Calculated properties

Task: estimate the r²SCAN+rVV10 result for Sb2SiS5 (P1, no. 1).
Answer: volume per atom 25 Å^3/atom

Task: estimate the r2SCAN meta-GGA result for MnCu4Ga (P-3m1).
Answer: volume per atom 13 Å^3/atom

Q: What does r2SCAN meta-GGA give for CuGaO (C2/m, no. 12)?
A: The volume per atom is 12 Å^3/atom.

Q: What does r2SCAN meta-GGA give for Al2RuO5 (Pnna, no. 52)?
A: The volume per atom is 9 Å^3/atom.

Q: What does r2SCAN meta-GGA give for Mn2Ge (Fm-3m)?
A: The volume per atom is 18 Å^3/atom.

Task: estimate the r2SCAN meta-GGA result for PtO2 (platinum(IV) oxide) (Pbcn, no. 60) (nonmagnetic calculation).
Answer: volume per atom 11 Å^3/atom

Q: What does r2SCAN meta-GGA give for NiSi9 (Cmcm, no. 63)?
A: The volume per atom is 19 Å^3/atom.

Q: What does r²SCAN+rVV10 give for GeSe3 (P43, no. 78)?
A: The volume per atom is 26 Å^3/atom.

Q: What does r²SCAN+U+rVV10 give for Fe2O(SO4)2 (C2/m, no. 12)?
A: The volume per atom is 11 Å^3/atom.

Task: estimate the r2SCAN meta-GGA result for Rb2TlGaO4 (I-4, no. 82).
Answer: volume per atom 18 Å^3/atom

Task: estimate the r2SCAN meta-GGA result for LaSc3O6 (P63/m, no. 176).
Answer: volume per atom 14 Å^3/atom

Task: estimate the r²SCAN+rVV10 result for In2AsN (I4/mcm, no. 140).
Answer: volume per atom 20 Å^3/atom

Task: estimate the r²SCAN+U result for CaFeO2 (R-3m, no. 166).
Answer: volume per atom 12 Å^3/atom
In the lab, CaFeO2 (P4/mmm) shows a volume of 12.69 Å³/atom (diffraction).

Q: What does r²SCAN+U give for Na2NiO2 (I4/mmm)?
A: The volume per atom is 14 Å^3/atom.
In the lab, Na2NiO2 (Cmc21) shows a volume of 11.84 Å³/atom (diffraction).

Task: estimate the r²SCAN+rVV10 result for Co2PdBi (I4/mmm).
Answer: volume per atom 15 Å^3/atom

Task: estimate the r²SCAN+rVV10 result for Sc2SnTe5 (Cm, no. 8) (nonmagnetic calculation).
Answer: volume per atom 31 Å^3/atom

Task: estimate the r2SCAN meta-GGA result for AlHf3N5 (Cm).
Answer: volume per atom 12 Å^3/atom

Task: estimate the r²SCAN+rVV10 result for BiRuO5 (P-1, no. 2).
Answer: volume per atom 13 Å^3/atom

Task: estimate the r²SCAN+rVV10 result for Co2GeTe5 (P2/m).
Answer: volume per atom 24 Å^3/atom

Task: estimate the r²SCAN+rVV10 result for Bi2CuInO6 (P1, no. 1).
Answer: volume per atom 13 Å^3/atom

Task: estimate the r2SCAN meta-GGA result for SrAg2As2O7 (P1, no. 1).
Answer: volume per atom 14 Å^3/atom

Q: What does r2SCAN meta-GGA give for Nb15Ga (Pm-3m, no. 221) (nonmagnetic calculation)?
A: The volume per atom is 18 Å^3/atom.

Task: estimate the r²SCAN+U+rVV10 result for NiSn2O5 (P-1, no. 2).
Answer: volume per atom 11 Å^3/atom

Q: What does r²SCAN+rVV10 give for VTeF (Cmc21, no. 36)?
A: The volume per atom is 19 Å^3/atom.

Q: What does r2SCAN meta-GGA give for MgSiP2 (magnesium silicon phosphide) (Pna21, no. 33)?
A: The volume per atom is 21 Å^3/atom.
Measurements on MgSiP2 (I-42d) find a volume of 20.65 Å³/atom (diffraction).

Task: estimate the r2SCAN meta-GGA result for HfMoMn4Al2 (P4/mmm, no. 123).
Answer: volume per atom 15 Å^3/atom

Q: What does r2SCAN meta-GGA give for PmUSn3 (P-1, no. 2)?
A: The volume per atom is 27 Å^3/atom.

Task: estimate the r2SCAN meta-GGA result for Sr3SnOSe4 (Pa-3).
Answer: volume per atom 27 Å^3/atom

Task: estimate the r2SCAN meta-GGA result for double hexagonal close-packed lanthanum.
Answer: volume per atom 37 Å^3/atom
In the lab, it shows a volume of 37.42 Å³/atom (diffraction).

Q: What does r²SCAN+rVV10 give for Bi2IrO7 (Pc, no. 7)?
A: The volume per atom is 13 Å^3/atom.

Task: estimate the r²SCAN+rVV10 result for ZnSnSe2 (Pmn21, no. 31).
Answer: volume per atom 25 Å^3/atom

Q: What does r2SCAN meta-GGA give for Co3WN5 (P3m1, no. 156) (nonmagnetic calculation)?
A: The volume per atom is 10 Å^3/atom.